DFT-PBE predicts that Lu6AuCd in Pm-3 (at 6 GPa) has a theoretical bandgap energy of 0.00 eV.
GW (G₀W₀@PBE) gives trigonal Cu2InGaO4 in P-3m1 a theoretical min. direct gap of 2.062 eV.
PBE+D3(BJ) predicts that trigonal Mo2SeTe3 in P3m1 (-0.75% equibiaxial strain in (0001)) has an electron band mass of 0.45 m_e.
PBE+D3(BJ) predicts that beta-BiI has an average volume per atom of 39.6 Å³ per atom. When BiI (C2/m) is measured, the volume is 39.78 Å³/atom (diffraction).
DFT (LDA) gives monoclinic MgCaCl2Br2 in Cm a theoretical min. direct gap of 4.164 eV.
DFT-PBEsol gives hexagonal VMo2N3 in P-6m2 (+2.4% equibiaxial strain in (11-20)) a DOS within ~0.4 eV of EF of 0.508 states/eV per atom, an E_strain of 24.91 meV/atom and an average in-plane stress (σxx + σyy)/2 (tensile > 0) of 17.59 GPa.
DFT-PBEsol predicts that tetragonal Ag2HgI4 (+1.2% equibiaxial strain in (001)) (remark: without LO-TO splitting) has a highest phonon wavenumber at q = 0 (without LO–TO splitting) of 127 cm^-1.
optB86b-vdW gives orthorhombic Ta2NbN3 in Amm2 a theoretical bandgap energy of 0.00 eV.
DFT-PBEsol predicts that cubic MgCdGa4O8 in F-43m has an average volume per atom of 11.0 Å³ per atom.
PET-OMAD-S (machine-learned potential) predicts that orthorhombic HfTiC2 in Pmmn has a Hill-averaged shear modulus GH of 164.0 GPa and a Young's modulus (Voigt–Reuss–Hill average) of 401.8 GPa.
HSE06@PBE gives a sheet of WMoTe4 (-0.75% uniaxial strain in its plane, at right angles to a shortest lattice vector) an E_vac − E_CBM of 3.21 eV.
AM05+U predicts that EuPbTi2O6 in I-42m has a magnetic moment of 0.70 Bohr magnetons per atom.
vdW-DF-cx gives RuNi3SiGe3 in Pm a DOS within ~0.2 eV of EF of 0.301 states/eV per atom.
DFT-r2SCAN gives tetragonal K2MgCrF6 in I4/mmm (remark: doubtful) a theoretical bandgap energy of 1.82 eV.
DFT-r2SCAN gives PbGeSi10 in Cm (remark: doubtful: it includes the strain energy of another functional's geometry) an enthalpy of formation of 0.13 eV/atom.
SevenNet-l3i5 (machine-learned potential) gives tetragonal Sr2SnTiO6 in P4/mmm an enthalpy of formation of -2.66 eV/atom.